post-perovskite calcium iridate, neutral point defect B_i, 30 atoms per supercell, pure elements as reference / PBEsol / energy of formation: -0.8 eV
NiAl3 (R-3m), (11-20) surface, 8.4 Å film / PBEsol / mean nearest-neighbor separation: 2.476 angstrom / film thickness measured between the outermost atomic centers: 7.068 angstrom / minimum nearest-neighbour distance: 2.304 angstrom
3R-MoS2 (R3m), sheet, 2 layers / revPBE (remark: doubtful) / conduction band minimum below the vacuum level: 4.2 eV; vs measured: MoS2 (P63/mmc): electron affinity 4 eV
InSn (C2/m) / optB88-vdW / N(E) within ~0.2 eV of EF: 0.451 states/eV per atom / average Fermi velocity: 13.20 10⁵ m/s
wurtzite GaN (P63mc), P substituting for N, 1 in 18 / PBE / unit cell dimension a: 3.258 angstrom / c-axis length: 5.315 angstrom / average distance from the impurity site to the 4 nearest atoms: 2.232 angstrom / relative change in volume per atom: 3.588 %
RhCuAl4 (I422), point defect Li_Cu, 1 in every 4 substituted / PBEsol / unit cell dimension a: 5.995 angstrom / c-axis length: 4.988 angstrom / average distance from the impurity site to the 10 nearest atoms: 2.577 angstrom / relative change in volume per atom: 0.294 %
Zr2CS MAX phase (P63/mmc), (11-20) surface, 6.8 Å film / PBEsol / N(E) within ~0.2 eV of EF: 0.545 states/eV per atom
ordered Sn0.5Ge0.5O2 (I-4m2), (100) surface plane, 3.9-Å-thick slab / AM05 / theoretical band gap: 2.3 eV
ordered Sn0.125Ge0.75Si0.125 (P3m1), point defect Sb_Sn, 1 in every 4 substituted / r2SCAN+rVV10 (remark: doubtful: it includes the strain energy of another functional's geometry) / substitution energy: 0.6 eV
LaYRu6Si4 (P6/mmm) / RPBE / N(E) within ~0.4 eV of EF: 0.840 states/eV per atom
ordered W0.375Mo0.625N (Cm), neutral point defect W_Mo (site 3 of 3), simulation box of 32 atoms / r2SCAN / N(E) within ~0.4 eV of EF: 0.346 states/eV per atom
Mn3FeTe4 (P-3m1) / optB88-vdW (remark: doubtful: it includes the strain energy of another functional's geometry) / heat of formation: 0.1 eV atom⁻¹
antifluorite diberyllium boride, neutral point defect Vac_B, 48-atom simulation cell, Be-rich chemical potentials / PBE (remark: doubtful) / energy of formation: 0.7 eV
ε-indium monoselenide (P-6m2), 2D sheet, N = 3 layers / PBE0@PBE / VBM depth below vacuum: 6.1 eV
KNaTe (Pnma) / PET-OMat-S (machine-learned potential) / atomic volume: 35 Å³ per atom; vs measured: volume 33.78 Å³/atom (diffraction)
Re2Cr (P-3m1), (0001) surface plane, 19.7-Å-thick slab / MACE-MPA-0 (machine-learned potential) / γ_surf: 2.3 J m-2
indium nitride (F-43m) / SevenNet-l3i5+D3(BJ) (machine-learned potential) / atomic volume: 16 Å³ per atom; vs measured: InN (P63mc): volume 15.39 Å³/atom (diffraction)
Li4Cd2SnGeS8 (Pm) / PBEsol / theoretical density: 3.362 g/cm³ / mean nearest-neighbor separation: 2.354 angstrom / unit cell dimension a: 6.425 angstrom / length of lattice vector b: 7.826 angstrom / c-axis length: 6.880 angstrom / conventional unit-cell parameter β: 90.28 deg
CuSnO2 (P4mm), sheet, 2 layers / r2SCAN+D3(BJ) (remark: doubtful) / WF: 5.4 eV
KCuNb2O6 (R32) / PBE / unit cell dimension a: 5.455 angstrom / c-axis length: 14.14 angstrom
barium disilicide (P6/mmm), (11-20) surface plane, 10.2-Å-thick slab / PBE / N(E) within ~0.2 eV of EF: 0.321 states/eV per atom
ordered Ga0.5Al0.5As (Pmn21), (100) surface plane, 10.1-Å-thick slab / LDA / theoretical minimum direct band gap: 0.781 eV
InAlO3 (P63/mmc), (10-10) surface plane, 11.3-Å-thick slab / PBEsol / mean nearest-neighbor separation: 1.917 angstrom / film thickness measured between the outermost atomic centers: 10.54 angstrom / minimum nearest-neighbour distance: 1.758 angstrom
TiSi, (001) film, about 10 Å thick, with C for the outermost Si / PBE / WF: 3.2 eV
TaTi2NbO8 (Pmmm) / PBEsol (remark: doubtful: the cell and its end members may not have kept one structure) / E_mix (ref. TaNb3O8 and TaTi3O8, both Pmmm): -14.00 meV per atom
Li5CuCl6 (P3m1), point defect Mg_Li (site 2 of 5), 1 in every 15 substituted / LDA (remark: doubtful: it includes the strain energy of another functional's geometry) / substitution energy: 2.8 eV
alpha-quartz BeF2 (P3121) / PBE / unit cell dimension a: 4.845 angstrom / c-axis length: 5.299 angstrom; vs measured: a = 4.75, c = 5.188 Å (quartz type)
Ti2Si3C5 (P3m1), point defect In_Ti (site 2 of 2), 1 in every 6 substituted / PBE (remark: doubtful: the moment doesn't fit the electron count, so bands are partly filled on this k-mesh) / total spin magnetic moment of the cell: 0.813 μB / largest on-site spin moment: 0.038 μB
hafnia (Pca21), (100) surface plane, 7.8-Å-thick slab / LDA / conduction band minimum below the vacuum level: 3.5 eV; vs measured: HfO2 (phase not stated): electron affinity 2.7 eV
CuInSSe (P3m1), (11-20) surface plane, 6.0-Å-thick slab / PET-OMAD-S (machine-learned potential) / γ_surf: 0.3 J m-2
ZrTa3C4 (Pm-3m) / PW91 / N(E) within ~0.4 eV of EF: 0.306 states/eV per atom
GeSi2C2Sn (P3m1) / WC / N(E) within ~0.4 eV of EF: 0.122 states/eV per atom